## YbNiSb half-Heusler, under biaxial strain of -1.2% in the (001) plane
GGA-PBEsol results
atomic volume: 20.1 Å3/atom
experiment: unstrained YbNiSb (F-43m): volume 20.23 Å³/atom (diffraction)

## Zn2SnSiO6 (R3), under biaxial strain of -1.2% in the (0001) plane
rigid-ion Morse (force field) results
atomic volume: 10.0 Å3/atom